According to r²SCAN+rVV10, Mg$_{4}$Se$_{2}$SnTe$_{3}$ (No. 160) (+1% biaxial strain in the (0001) plane) has an E$_{strain}$ of 1.592 meV per atom and a mean in-plane stress (negative in compression) of 1.007 GPa.
At the DFT-r2SCAN level, HgSc2Se2Te2 (C2) (+1.5% biaxial strain in the (001) plane) shows an a of 8.809 Å, a unit-cell parameter b of 12.40 Å, a c-axis length of 6.099 Å, a crystallographic density D$_{x}$ of 4.872 g cm⁻³, an average nearest-neighbor distance of 2.665 Å and a minimum first-shell distance around Te of 2.799 Å.
At the DFT-r2SCAN level, HgLiRbTe$_{2}$ (No. 67) shows a formation energy per atom of -0.9 eV per atom.
At the DFT (LDA) level, IrNbZr$_{2}$ (No. 40) shows a volume per atom of 18 Å3/atom.
At the DFT-r2SCAN level, Br$_{6}$PbRbTl (No. 149) (remark: doubtful) shows a directionally averaged hole effective mass (harmonic mean) of 4.675 m_e.
According to mBEEF, MgTe (R3m) (+1% biaxial strain in the (0001) plane) has an E$_{strain}$ of 1.505 meV per atom and a mean in-plane stress (negative in compression) of 0.714 GPa.
According to DFT-PBEsol, Au$_{3}$Ba$_{2}$O$_{6}$Sr (No. 12) has a bulk modulus B$_{0}$ of 55 GPa.
At the DFT-r2SCAN level, Au$_{2}$Cd (No. 71) (remark: without LO-TO splitting) shows an ω$_{max}$(Γ) of 125 cm-1.
According to DFT-PBEsol, AlHf$_{2}$ (No. 189) has a volume per atom of 20 Å3/atom.
At the DFT-HSE06 level, Al$_{6}$MoNb (No. 123) shows a volume per atom of 15 Å3/atom.
According to r²SCAN+SOC, AgZn$_{2}$Zr (No. 225) has a formation energy per atom of -0.2 eV per atom.
Measurements on O4ScV (I41/amd) find a volume of 11.72 Å³/atom (diffraction). At the SevenNet-0 (machine-learned potential) level, scheelite O$_{4}$ScV shows a volume per atom of 11 Å3/atom.